Calculated properties

perovskite PdLaO3 was studied in r2SCAN meta-GGA, where its O-p fraction of N(E_F) equals 37 %.
Sr4SeS3 (C2/m, monoclinic) was studied in r2SCAN+rVV10, where its volume equals 28 Å3/atom.
Within r2SCAN meta-GGA, SmGaSb2 (C2221) is found to have a volume of 32 Å3/atom.
Within r2SCAN meta-GGA, ZrYAs4 (P21/m, monoclinic) is found to have a volume of 20 Å3/atom.
Within DFT (PBE), Ir3Os2Ta3Zr2 (Immm, orthorhombic) is found to have an enthalpy of formation of -0.5 eV atom⁻¹.
Within r2SCAN+rVV10, BaLi2Ge (Pmmn, orthorhombic) is found to have a volume of 25 Å3/atom.
fluorite-type Al2Cu was studied in r2SCAN meta-GGA, where its bulk modulus K equals 108 GPa. Experimentally, Al2Cu (I4/mcm) has a bulk modulus of 117 GPa (powder, equation of state fit).
GaLi2NaP2 (I-42d, tetragonal) was studied in r2SCAN+rVV10, where its calculated density equals 2.59 g/cc, its decomposition energy (negative if stable) equals 78 meV per atom and its atomization energy per atom equals 3.04 eV atom⁻¹.
W2VO6 (P42/mnm, tetragonal) was studied in r2SCAN+U, where its enthalpy of formation equals -2.2 eV atom⁻¹.
Li3BO3 (Pc, monoclinic) was studied in a learned potential, on a structure that the potential relaxed and DFT didn't, where its equilibrium volume V_0 from ML force field relaxation only (no DFT relaxation) equals 9.00 Å3/atom, its E_f (MLIP energy and geometry, not DFT-relaxed) equals -2.472 eV atom⁻¹ and its ML-potential decomposition energy (negative if stable, structure relaxed by the potential and not by DFT) equals 67 meV per atom. In the lab, Li3BO3 (P21/c) shows a volume of 8.74 Å³/atom (diffraction).
BeCd3S4 (P-43m, cubic) was studied in r2SCANh, where its calculated band gap equals 2.7 eV.
Ag3VO4 (P-43n) was studied in r2SCAN meta-GGA, where its magnetization M equals 0.0 Bohr magnetons per atom.
Cr2NiO4 (Imma, orthorhombic) was studied in r2SCAN+U (remark: the magnetic order is undecided), where its μ_0M equals 0.00 T and its E(lowest non-FM order) − E(FM) equals -50 meV per magnetic atom. As measured, Cr2NiO4 (spinel) has a saturation moment per atom of 0.0471 μB (4.2 K, at 10 kOe).
Within r2SCAN+rVV10, WO2Cl2 (Fmm2, orthorhombic) (ISPIN = 1) is found to have a bulk modulus K of 33 GPa.
Within r2SCAN meta-GGA, ZrMgN2 (R-3m, rhombohedral) is found to have a calculated density of 5.20 g/cc, a decomposition energy (negative if stable) of 11 meV per atom and an atomization energy per atom of 5.84 eV atom⁻¹.
Within r2SCAN meta-GGA, NiTi3 (I-42m, tetragonal) is found to have an enthalpy of formation of -0.2 eV atom⁻¹.
Within r2SCAN+rVV10, Gd2CBr (R-3m) is found to have an enthalpy of formation of -1.1 eV atom⁻¹.
CsSrYBr6 (Pc) was studied in r2SCAN+rVV10, where its calculated density equals 3.65 g/cc, its decomposition energy (negative if stable) equals 72 meV per atom and its atomization energy per atom equals 3.95 eV atom⁻¹.
Na2UTiO6 (R3) was studied in the RPA on the volume (on PBEsol's orbitals), where its RPA atomic volume equals 13.39 Å3/atom.
Al3Bi2Na2F17 (P-1, triclinic) (ISPIN = 1) was studied in r2SCAN+rVV10, where its bulk modulus K equals 58 GPa.
Within DFT (PBE), Ag5Tl3Te4 (R3m, rhombohedral) is found to have a calculated density of 7.97 g/cc, a decomposition energy (negative if stable) of 49 meV per atom, an atomization energy per atom of 2.49 eV atom⁻¹ and a DOS at E_F of 0.07 per eV per atom.
NaSbS2 (Cc, monoclinic) was studied in HSE06 hybrid DFT, where its calculated minimum direct band gap equals 1.50 eV. In the lab, NaSbS2 (alloy, Fm-3m) shows a smallest direct gap of 2.0 eV (film, optical absorption).
Within HSE06 hybrid DFT, ZnBa6N3 (P63/m, hexagonal) is found to have a calculated band gap of 0.0 eV.
Ti5As6 (P-31m, trigonal) was studied in r2SCAN meta-GGA, where its enthalpy of formation equals -0.9 eV atom⁻¹.
RbTe (Pmma, orthorhombic) was studied in r2SCAN+rVV10, where its enthalpy of formation equals -1.0 eV atom⁻¹.
Within r2SCAN meta-GGA, SnMnOs2 (Fm-3m, cubic) is found to have a largest atomic magnetic moment of 3.47 μB, a μ_0M of 0.00 T, a magnitude of the spin polarization at the Fermi level of 0.0 % and an E(lowest non-FM order) − E(FM) of -61 meV per magnetic atom.
Sc5Au2F21 (P-1, triclinic) was studied in r2SCAN+rVV10, where its calculated density equals 3.89 g/cc and its atomization energy per atom equals 5.05 eV atom⁻¹.
Within r2SCAN+U, gamma-Ni2SiO4 is found to have a largest atomic magnetic moment of 1.70 μB, a μ_0M of 0.00 T and an E(lowest non-FM order) − E(FM) of -2 meV per magnetic atom. Experimentally, Ni2SiO4 (Pnma) has an ordered moment of 2.08 μB (for Ni, the larger of two sites' moments, at 2 K, by neutron diffraction, on a powder).
Within r2SCAN meta-GGA, LuTlF6 (P-6, hexagonal) is found to have a volume of 13 Å3/atom.
Cs2SbF5 (Cm, monoclinic) was studied in r2SCAN meta-GGA, where its calculated density equals 4.70 g/cc and its atomization energy per atom equals 3.86 eV atom⁻¹.
AlInTe2 (I4/mcm, tetragonal) was studied in HSE06 hybrid DFT, where its calculated minimum direct band gap equals 0.38 eV.
Within r2SCAN meta-GGA, Fe2LaCaO6 (Pmn21, orthorhombic) is found to have an enthalpy of formation of -2.5 eV atom⁻¹.